DFT-r2SCAN predicts that ZrVGe (P4/nmm, no. 129) has an average volume per atom of 16.8 Å^3/atom.
r2SCAN+D3(BJ) gives W2Ti2S7Se (P3m1, no. 156) (biaxially strained by +1.5% in the (0001) plane) an average volume per atom of 19.3 Å^3/atom.
BLYP+D3(BJ) gives SrO4Br2 (Ccce, no. 68) an average volume per atom of 17.3 Å^3/atom.
DFT-PBEsol predicts that double perovskite Ba2MnWO6 (remark: not the ground state) has an average volume per atom of 13.5 Å^3/atom.
PET-MAD-S 1.6 (machine-learned potential) predicts that ordered Mg0.75Zn0.25O (Cmmm, no. 65) (biaxially strained by +2% in the (001) plane) has an average volume per atom of 9.7 Å^3/atom.
DFT-PBEsol predicts that CoNiAl4 (P4/mmm, no. 123) has an average volume per atom of 14.8 Å^3/atom.
optB86b-vdW predicts that WRu2Ni (P4/mmm, no. 123) has an average volume per atom of 13.3 Å^3/atom.
DFT-PBEsol gives ordered Mg0.25Zn0.75Te (P-43m, no. 215) (biaxially strained by +3% in the (110) plane) an average volume per atom of 30.3 Å^3/atom.
r2SCAN+rVV10 predicts that Zr2HfNbSe8 (C2/m) (-1% biaxial strain in the (100) plane) has an average volume per atom of 24.2 Å^3/atom.
DFT-PBEsol predicts that RbScGeCl6 (P312) has an average volume per atom of 30.8 Å^3/atom.
DFT-r2SCAN gives AgCuO2 (Pmmm, no. 47) an average volume per atom of 12.8 Å^3/atom. In the lab, AgCuO2 (R-3m) shows a volume of 12.39 Å³/atom (diffraction).
PET-OMat-S (machine-learned potential) predicts that SrYAl4 (I-4m2, no. 119) has an average volume per atom of 24.9 Å^3/atom.
r2SCAN+SOC gives Ag2MgGeS2Te2 (Fmm2) an average volume per atom of 26.8 Å^3/atom.
SCAN+rVV10 gives Bi2O2Se (I4/mmm) an average volume per atom of 18.4 Å^3/atom. As measured, it has a volume of 18.49 Å³/atom (diffraction).
DFT-r2SCAN gives L21 HfPd2Sn (biaxially strained by +1.6% in the (001) plane) an average volume per atom of 17.6 Å^3/atom.
DFT (LDA) gives ordered In0.5Ga0.5N (R3m, no. 160) an average volume per atom of 13.1 Å^3/atom.
DFT-PBEsol gives InGa3PSb2As (Pmm2) (-2% uniaxial strain along [001]) an average volume per atom of 26.0 Å^3/atom.
DFT-HSE06 gives Ta2MoIr (Fm-3m, no. 225) an average volume per atom of 16.1 Å^3/atom.
HISS gives CoTe5 (P2/m, no. 10) (remark: doubtful: it relaxed to a cell whose proportions differ from the given one's by over 8%) an average volume per atom of 29.5 Å^3/atom.
MACE-MPA-0 (machine-learned potential) predicts that V3W5 (P4/mmm) has an average volume per atom of 15.1 Å^3/atom.
vdW-DF3-opt2 gives CaSnTe2 (P4/mmm) an average volume per atom of 31.8 Å^3/atom.
DFT-PBEsol predicts that ordered AlP0.6As0.4 (Cm, no. 8) has an average volume per atom of 21.4 Å^3/atom.
PET-MAD-S 1.6 (machine-learned potential) gives ordered K0.2Na0.8Br (R-3m, no. 166) an average volume per atom of 28.0 Å^3/atom.
DFT (LDA) gives Mg3Ir2RhAl3 (P-62m, no. 189) an average volume per atom of 15.0 Å^3/atom.